[r2SCAN] Mg₂HgZnS₄ (#121): κ_ph,a (300 K, r2SCAN BTE) = 4.36 W/(m K), BTE-calculated b-direction phonon thermal conductivity κ_ph at 300 K in r2SCAN = 4.36 W/(m K), κ_L along c at 300 K (r2SCAN-BTE) = 2.94 W/(m K), thermal-conductivity-weighted median phonon mean free path at 300 K from r2SCAN BTE calculations = 36.4 nm, directionally averaged lattice thermal conductivity κ_l at 300 K for a monoisotopic composition (Peierls–Boltzmann equation, r2SCAN) = 3.97 W/(m K), r2SCAN BTE 4ph share of heat-carrying phonon scattering at T = 300 K = 25.3 %
[r2SCAN] ilmenite KSbO₃: κ_ph,a (300 K, r2SCAN BTE) = 8.13 W/(m K), BTE-calculated b-direction phonon thermal conductivity κ_ph at 300 K in r2SCAN = 8.13 W/(m K), κ_L along c at 300 K (r2SCAN-BTE) = 2.73 W/(m K), thermal-conductivity-weighted median phonon mean free path at 300 K from r2SCAN BTE calculations = 36.4 nm, directionally averaged lattice thermal conductivity κ_l at 300 K for a monoisotopic composition (Peierls–Boltzmann equation, r2SCAN) = 6.36 W/(m K), Γ_4ph/Γ_total of heat-carrying phonons (r2SCAN, 300 K) = 5.7 %
[r2SCAN+rVV10] AgPd₃S₄ (#84) (remark: without scattering by electrons; metallic, and in good metals electrons carry most of the heat; the lattice part leaves out scattering by electrons, so may be too high): κ_ph,a (300 K, r2SCAN BTE) = 10.95 W/(m K), BTE-calculated b-direction phonon thermal conductivity κ_ph at 300 K in r2SCAN = 10.95 W/(m K), κ_L along c at 300 K (r2SCAN-BTE) = 10.33 W/(m K), directionally averaged lattice thermal conductivity κ_l at 300 K for a monoisotopic composition (Peierls–Boltzmann equation, r2SCAN) = 11.14 W/(m K), max. principal κ_L (300 K, BTE, r2SCAN) = 10.95 W/(m K)
[r2SCAN+rVV10] TlYSe₂ (#166): κ_ph,a (300 K, r2SCAN BTE) = 1.98 W/(m K), BTE-calculated b-direction phonon thermal conductivity κ_ph at 300 K in r2SCAN = 1.98 W/(m K), κ_L along c at 300 K (r2SCAN-BTE) = 1.40 W/(m K), thermal-conductivity-weighted median phonon mean free path at 300 K from r2SCAN BTE calculations = 9.9 nm, directionally averaged lattice thermal conductivity κ_l at 300 K for a monoisotopic composition (Peierls–Boltzmann equation, r2SCAN) = 1.79 W/(m K), r2SCAN BTE 4ph share of heat-carrying phonon scattering at T = 300 K = 18.2 %
[r2SCAN] DyAgTe₂ (#113): κ_ph,a (300 K, r2SCAN BTE) = 1.01 W/(m K), BTE-calculated b-direction phonon thermal conductivity κ_ph at 300 K in r2SCAN = 1.01 W/(m K), κ_L along c at 300 K (r2SCAN-BTE) = 1.02 W/(m K), thermal-conductivity-weighted median phonon mean free path at 300 K from r2SCAN BTE calculations = 27.5 nm, directionally averaged lattice thermal conductivity κ_l at 300 K for a monoisotopic composition (Peierls–Boltzmann equation, r2SCAN) = 1.01 W/(m K), Γ_4ph/Γ_total of heat-carrying phonons (r2SCAN, 300 K) = 12.7 %
[r2SCAN] double perovskite Ba₂ScTaO₆ (#225): κ_ph,a (300 K, r2SCAN BTE) = 7.54 W/(m K), BTE-calculated b-direction phonon thermal conductivity κ_ph at 300 K in r2SCAN = 7.54 W/(m K), κ_L along c at 300 K (r2SCAN-BTE) = 7.54 W/(m K), thermal-conductivity-weighted median phonon mean free path at 300 K from r2SCAN BTE calculations = 23.2 nm, directionally averaged lattice thermal conductivity κ_l at 300 K for a monoisotopic composition (Peierls–Boltzmann equation, r2SCAN) = 7.57 W/(m K), r2SCAN BTE 4ph share of heat-carrying phonon scattering at T = 300 K = 8.0 %
[r2SCAN] CuAl2Se3I (Cm): κ_ph,a (300 K, r2SCAN BTE) = 3.71 W/(m K), BTE-calculated b-direction phonon thermal conductivity κ_ph at 300 K in r2SCAN = 6.47 W/(m K), κ_L along c at 300 K (r2SCAN-BTE) = 3.05 W/(m K), thermal-conductivity-weighted median phonon mean free path at 300 K from r2SCAN BTE calculations = 65.0 nm, directionally averaged lattice thermal conductivity κ_l at 300 K for a monoisotopic composition (Peierls–Boltzmann equation, r2SCAN) = 4.42 W/(m K), r2SCAN BTE 4ph share of heat-carrying phonon scattering at T = 300 K = 13.5 %
[r2SCAN] Mg2OTe (Pmmn): κ_ph,a (300 K, r2SCAN BTE) = 4.48 W/(m K), BTE-calculated b-direction phonon thermal conductivity κ_ph at 300 K in r2SCAN = 5.89 W/(m K), κ_L along c at 300 K (r2SCAN-BTE) = 2.85 W/(m K), thermal-conductivity-weighted median phonon mean free path at 300 K from r2SCAN BTE calculations = 8.2 nm, directionally averaged lattice thermal conductivity κ_l at 300 K for a monoisotopic composition (Peierls–Boltzmann equation, r2SCAN) = 4.49 W/(m K), r2SCAN BTE 4ph share of heat-carrying phonon scattering at T = 300 K = 14.5 %
[r2SCAN+rVV10] CrSeBr (#59) (remark: without scattering by spins): κ_ph,a (300 K, r2SCAN BTE) = 17.46 W/(m K), BTE-calculated b-direction phonon thermal conductivity κ_ph at 300 K in r2SCAN = 8.70 W/(m K), κ_L along c at 300 K (r2SCAN-BTE) = 0.97 W/(m K), directionally averaged lattice thermal conductivity κ_l at 300 K for a monoisotopic composition (Peierls–Boltzmann equation, r2SCAN) = 9.38 W/(m K), largest principal value of the lattice thermal conductivity tensor at 300 K from r²SCAN with van der Waals interactions = 17.5 W/(m K)
[r2SCAN] ScNbO₄ (#12): κ_ph,a (300 K, r2SCAN BTE) = 7.59 W/(m K), BTE-calculated b-direction phonon thermal conductivity κ_ph at 300 K in r2SCAN = 13.67 W/(m K), κ_L along c at 300 K (r2SCAN-BTE) = 6.68 W/(m K), thermal-conductivity-weighted median phonon mean free path at 300 K from r2SCAN BTE calculations = 41.6 nm, directionally averaged lattice thermal conductivity κ_l at 300 K for a monoisotopic composition (Peierls–Boltzmann equation, r2SCAN) = 9.36 W/(m K), r2SCAN BTE 4ph share of heat-carrying phonon scattering at T = 300 K = 7.1 %
[r2SCAN] LiInF₄ (#60): κ_ph,a (300 K, r2SCAN BTE) = 4.24 W/(m K), BTE-calculated b-direction phonon thermal conductivity κ_ph at 300 K in r2SCAN = 1.78 W/(m K), κ_L along c at 300 K (r2SCAN-BTE) = 3.62 W/(m K), thermal-conductivity-weighted median phonon mean free path at 300 K from r2SCAN BTE calculations = 15.4 nm, directionally averaged lattice thermal conductivity κ_l at 300 K for a monoisotopic composition (Peierls–Boltzmann equation, r2SCAN) = 3.23 W/(m K), r2SCAN BTE 4ph share of heat-carrying phonon scattering at T = 300 K = 8.9 %
[r2SCAN+rVV10] Ga4SnSb2Te (I-42m): κ_ph,a (300 K, r2SCAN BTE) = 14.89 W/(m K), BTE-calculated b-direction phonon thermal conductivity κ_ph at 300 K in r2SCAN = 14.89 W/(m K), κ_L along c at 300 K (r2SCAN-BTE) = 13.39 W/(m K), thermal-conductivity-weighted median phonon mean free path at 300 K from r2SCAN BTE calculations = 192.9 nm, directionally averaged lattice thermal conductivity κ_l at 300 K for a monoisotopic composition (Peierls–Boltzmann equation, r2SCAN) = 14.65 W/(m K), r2SCAN BTE 4ph share of heat-carrying phonon scattering at T = 300 K = 12.6 %
[r2SCAN] Cu₂SiTe₂S (#36): κ_ph,a (300 K, r2SCAN BTE) = 4.22 W/(m K), BTE-calculated b-direction phonon thermal conductivity κ_ph at 300 K in r2SCAN = 4.32 W/(m K), κ_L along c at 300 K (r2SCAN-BTE) = 4.59 W/(m K), thermal-conductivity-weighted median phonon mean free path at 300 K from r2SCAN BTE calculations = 135.5 nm, directionally averaged lattice thermal conductivity κ_l at 300 K for a monoisotopic composition (Peierls–Boltzmann equation, r2SCAN) = 4.43 W/(m K), r2SCAN BTE 4ph share of heat-carrying phonon scattering at T = 300 K = 10.7 %
[r2SCAN] CaMg5O6 (C2/m): κ_ph,a (300 K, r2SCAN BTE) = 14.83 W/(m K), BTE-calculated b-direction phonon thermal conductivity κ_ph at 300 K in r2SCAN = 13.47 W/(m K), κ_L along c at 300 K (r2SCAN-BTE) = 15.66 W/(m K), thermal-conductivity-weighted median phonon mean free path at 300 K from r2SCAN BTE calculations = 41.2 nm, directionally averaged lattice thermal conductivity κ_l at 300 K for a monoisotopic composition (Peierls–Boltzmann equation, r2SCAN) = 15.00 W/(m K), r2SCAN BTE 4ph share of heat-carrying phonon scattering at T = 300 K = 8.4 %
[r2SCAN] Cd₂ZnS₃ (#44): κ_ph,a (300 K, r2SCAN BTE) = 11.02 W/(m K), BTE-calculated b-direction phonon thermal conductivity κ_ph at 300 K in r2SCAN = 9.36 W/(m K), κ_L along c at 300 K (r2SCAN-BTE) = 10.09 W/(m K), thermal-conductivity-weighted median phonon mean free path at 300 K from r2SCAN BTE calculations = 158.2 nm, directionally averaged lattice thermal conductivity κ_l at 300 K for a monoisotopic composition (Peierls–Boltzmann equation, r2SCAN) = 10.61 W/(m K), Γ_4ph/Γ_total of heat-carrying phonons (r2SCAN, 300 K) = 24.1 %
[r2SCAN+rVV10] BaYAgTe₃ (#63): κ_ph,a (300 K, r2SCAN BTE) = 1.98 W/(m K), BTE-calculated b-direction phonon thermal conductivity κ_ph at 300 K in r2SCAN = 0.97 W/(m K), κ_L along c at 300 K (r2SCAN-BTE) = 1.28 W/(m K), thermal-conductivity-weighted median phonon mean free path at 300 K from r2SCAN BTE calculations = 20.5 nm, directionally averaged lattice thermal conductivity κ_l at 300 K for a monoisotopic composition (Peierls–Boltzmann equation, r2SCAN) = 1.42 W/(m K), r2SCAN BTE 4ph share of heat-carrying phonon scattering at T = 300 K = 12.9 %
[r2SCAN] Ba₃Si₂As₄ (#15): κ_ph,a (300 K, r2SCAN BTE) = 1.19 W/(m K), BTE-calculated b-direction phonon thermal conductivity κ_ph at 300 K in r2SCAN = 0.97 W/(m K), κ_L along c at 300 K (r2SCAN-BTE) = 1.08 W/(m K), thermal-conductivity-weighted median phonon mean free path at 300 K from r2SCAN BTE calculations = 19.8 nm, directionally averaged lattice thermal conductivity κ_l at 300 K for a monoisotopic composition (Peierls–Boltzmann equation, r2SCAN) = 1.15 W/(m K), r2SCAN BTE 4ph share of heat-carrying phonon scattering at T = 300 K = 13.0 %
[r2SCAN+rVV10] Al2Ge4O10(O2) (P-1): κ_ph,a (300 K, r2SCAN BTE) = 17.72 W/(m K), BTE-calculated b-direction phonon thermal conductivity κ_ph at 300 K in r2SCAN = 18.25 W/(m K), κ_L along c at 300 K (r2SCAN-BTE) = 4.24 W/(m K), thermal-conductivity-weighted median phonon mean free path at 300 K from r2SCAN BTE calculations = 50.5 nm, directionally averaged lattice thermal conductivity κ_l at 300 K for a monoisotopic composition (Peierls–Boltzmann equation, r2SCAN) = 14.56 W/(m K), r2SCAN BTE 4ph share of heat-carrying phonon scattering at T = 300 K = 8.6 %
[r2SCAN] ZnAlAsSe (#160): κ_ph,a (300 K, r2SCAN BTE) = 19.28 W/(m K), BTE-calculated b-direction phonon thermal conductivity κ_ph at 300 K in r2SCAN = 19.28 W/(m K), κ_L along c at 300 K (r2SCAN-BTE) = 15.95 W/(m K), thermal-conductivity-weighted median phonon mean free path at 300 K from r2SCAN BTE calculations = 93.7 nm, directionally averaged lattice thermal conductivity κ_l at 300 K for a monoisotopic composition (Peierls–Boltzmann equation, r2SCAN) = 18.99 W/(m K), r2SCAN BTE 4ph share of heat-carrying phonon scattering at T = 300 K = 11.3 %
[r2SCAN+rVV10] ordered MgTe₀.₅Se₀.₅ (#160): κ_ph,a (300 K, r2SCAN BTE) = 13.10 W/(m K), BTE-calculated b-direction phonon thermal conductivity κ_ph at 300 K in r2SCAN = 13.10 W/(m K), κ_L along c at 300 K (r2SCAN-BTE) = 10.39 W/(m K), thermal-conductivity-weighted median phonon mean free path at 300 K from r2SCAN BTE calculations = 83.0 nm, directionally averaged lattice thermal conductivity κ_l at 300 K for a monoisotopic composition (Peierls–Boltzmann equation, r2SCAN) = 12.92 W/(m K), r2SCAN BTE 4ph share of heat-carrying phonon scattering at T = 300 K = 16.0 %
[r2SCAN] Ag₂CdGeTe₄ (#82): κ_ph,a (300 K, r2SCAN BTE) = 1.09 W/(m K), BTE-calculated b-direction phonon thermal conductivity κ_ph at 300 K in r2SCAN = 1.09 W/(m K), κ_L along c at 300 K (r2SCAN-BTE) = 1.07 W/(m K), thermal-conductivity-weighted median phonon mean free path at 300 K from r2SCAN BTE calculations = 57.7 nm, directionally averaged lattice thermal conductivity κ_l at 300 K for a monoisotopic composition (Peierls–Boltzmann equation, r2SCAN) = 1.09 W/(m K), r2SCAN BTE 4ph share of heat-carrying phonon scattering at T = 300 K = 28.9 %
[r2SCAN] scheelite-type NaTcO₄: κ_ph,a (300 K, r2SCAN BTE) = 0.92 W/(m K), BTE-calculated b-direction phonon thermal conductivity κ_ph at 300 K in r2SCAN = 0.92 W/(m K), κ_L along c at 300 K (r2SCAN-BTE) = 0.81 W/(m K), thermal-conductivity-weighted median phonon mean free path at 300 K from r2SCAN BTE calculations = 2.4 nm, directionally averaged lattice thermal conductivity κ_l at 300 K for a monoisotopic composition (Peierls–Boltzmann equation, r2SCAN) = 0.89 W/(m K), r2SCAN BTE 4ph share of heat-carrying phonon scattering at T = 300 K = 23.9 %
[r2SCAN+rVV10] NdGaSb₂ (#122) (remark: without scattering by electrons; metallic, and in good metals electrons carry most of the heat; the lattice part leaves out scattering by electrons, so may be too high): κ_ph,a (300 K, r2SCAN BTE) = 4.71 W/(m K), BTE-calculated b-direction phonon thermal conductivity κ_ph at 300 K in r2SCAN = 4.71 W/(m K), κ_L along c at 300 K (r2SCAN-BTE) = 1.66 W/(m K), directionally averaged lattice thermal conductivity κ_l at 300 K for a monoisotopic composition (Peierls–Boltzmann equation, r2SCAN) = 3.74 W/(m K), max. principal κ_L (300 K, BTE, r2SCAN) = 4.71 W/(m K)
[r2SCAN] BeZnSi₂P₄ (#82): κ_ph,a (300 K, r2SCAN BTE) = 40.56 W/(m K), BTE-calculated b-direction phonon thermal conductivity κ_ph at 300 K in r2SCAN = 40.56 W/(m K), κ_L along c at 300 K (r2SCAN-BTE) = 37.65 W/(m K), thermal-conductivity-weighted median phonon mean free path at 300 K from r2SCAN BTE calculations = 501.6 nm, directionally averaged lattice thermal conductivity κ_l at 300 K for a monoisotopic composition (Peierls–Boltzmann equation, r2SCAN) = 42.39 W/(m K), r2SCAN BTE 4ph share of heat-carrying phonon scattering at T = 300 K = 4.7 %
[r2SCAN] CuBeGaSe₃ (#8): κ_ph,a (300 K, r2SCAN BTE) = 10.12 W/(m K), BTE-calculated b-direction phonon thermal conductivity κ_ph at 300 K in r2SCAN = 12.18 W/(m K), κ_L along c at 300 K (r2SCAN-BTE) = 9.16 W/(m K), thermal-conductivity-weighted median phonon mean free path at 300 K from r2SCAN BTE calculations = 153.3 nm, directionally averaged lattice thermal conductivity κ_l at 300 K for a monoisotopic composition (Peierls–Boltzmann equation, r2SCAN) = 10.79 W/(m K), r2SCAN BTE 4ph share of heat-carrying phonon scattering at T = 300 K = 11.2 %
[r2SCAN] MgGeTeO₆ (#163): κ_ph,a (300 K, r2SCAN BTE) = 14.61 W/(m K), BTE-calculated b-direction phonon thermal conductivity κ_ph at 300 K in r2SCAN = 14.61 W/(m K), κ_L along c at 300 K (r2SCAN-BTE) = 6.31 W/(m K), thermal-conductivity-weighted median phonon mean free path at 300 K from r2SCAN BTE calculations = 43.9 nm, directionally averaged lattice thermal conductivity κ_l at 300 K for a monoisotopic composition (Peierls–Boltzmann equation, r2SCAN) = 12.25 W/(m K), r2SCAN BTE 4ph share of heat-carrying phonon scattering at T = 300 K = 3.9 %
[r2SCAN+rVV10] AgGaTe2 (I-42d): κ_ph,a (300 K, r2SCAN BTE) = 1.58 W/(m K), BTE-calculated b-direction phonon thermal conductivity κ_ph at 300 K in r2SCAN = 1.58 W/(m K), κ_L along c at 300 K (r2SCAN-BTE) = 1.50 W/(m K), thermal-conductivity-weighted median phonon mean free path at 300 K from r2SCAN BTE calculations = 42.7 nm, directionally averaged lattice thermal conductivity κ_l at 300 K for a monoisotopic composition (Peierls–Boltzmann equation, r2SCAN) = 1.56 W/(m K), r2SCAN BTE 4ph share of heat-carrying phonon scattering at T = 300 K = 27.2 % [expt.: thermal conductivity = 1 W/(m K) (chalcopyrite, 300 K), thermal conductivity = 1.94 W/(m K) (polycrystal, 295 K, laser flash)]
[r2SCAN] MgB₂C₂ (#58): κ_ph,a (300 K, r2SCAN BTE) = 52.42 W/(m K), BTE-calculated b-direction phonon thermal conductivity κ_ph at 300 K in r2SCAN = 12.36 W/(m K), κ_L along c at 300 K (r2SCAN-BTE) = 82.05 W/(m K), thermal-conductivity-weighted median phonon mean free path at 300 K from r2SCAN BTE calculations = 21.9 nm, directionally averaged lattice thermal conductivity κ_l at 300 K for a monoisotopic composition (Peierls–Boltzmann equation, r2SCAN) = 56.28 W/(m K), r2SCAN BTE 4ph share of heat-carrying phonon scattering at T = 300 K = 4.0 %
[r2SCAN] CdZn2O3 (Cc): κ_ph,a (300 K, r2SCAN BTE) = 10.94 W/(m K), BTE-calculated b-direction phonon thermal conductivity κ_ph at 300 K in r2SCAN = 9.17 W/(m K), κ_L along c at 300 K (r2SCAN-BTE) = 10.52 W/(m K), thermal-conductivity-weighted median phonon mean free path at 300 K from r2SCAN BTE calculations = 57.1 nm, directionally averaged lattice thermal conductivity κ_l at 300 K for a monoisotopic composition (Peierls–Boltzmann equation, r2SCAN) = 10.56 W/(m K), r2SCAN BTE 4ph share of heat-carrying phonon scattering at T = 300 K = 12.0 %
[r2SCAN] CuSi2P3 (Cc): κ_ph,a (300 K, r2SCAN BTE) = 26.05 W/(m K), BTE-calculated b-direction phonon thermal conductivity κ_ph at 300 K in r2SCAN = 22.62 W/(m K), κ_L along c at 300 K (r2SCAN-BTE) = 24.69 W/(m K), thermal-conductivity-weighted median phonon mean free path at 300 K from r2SCAN BTE calculations = 512.6 nm, directionally averaged lattice thermal conductivity κ_l at 300 K for a monoisotopic composition (Peierls–Boltzmann equation, r2SCAN) = 24.84 W/(m K), r2SCAN BTE 4ph share of heat-carrying phonon scattering at T = 300 K = 4.7 %
[r2SCAN+rVV10] Ga₂SiTe (#122): κ_ph,a (300 K, r2SCAN BTE) = 12.75 W/(m K), BTE-calculated b-direction phonon thermal conductivity κ_ph at 300 K in r2SCAN = 12.75 W/(m K), κ_L along c at 300 K (r2SCAN-BTE) = 11.13 W/(m K), thermal-conductivity-weighted median phonon mean free path at 300 K from r2SCAN BTE calculations = 164.6 nm, directionally averaged lattice thermal conductivity κ_l at 300 K for a monoisotopic composition (Peierls–Boltzmann equation, r2SCAN) = 12.60 W/(m K), r2SCAN BTE 4ph share of heat-carrying phonon scattering at T = 300 K = 10.0 %
[r2SCAN+rVV10] LiMg₂InTe₄ (#121): κ_ph,a (300 K, r2SCAN BTE) = 5.50 W/(m K), BTE-calculated b-direction phonon thermal conductivity κ_ph at 300 K in r2SCAN = 5.50 W/(m K), κ_L along c at 300 K (r2SCAN-BTE) = 6.63 W/(m K), thermal-conductivity-weighted median phonon mean free path at 300 K from r2SCAN BTE calculations = 161.7 nm, directionally averaged lattice thermal conductivity κ_l at 300 K for a monoisotopic composition (Peierls–Boltzmann equation, r2SCAN) = 6.00 W/(m K), r2SCAN BTE 4ph share of heat-carrying phonon scattering at T = 300 K = 20.2 %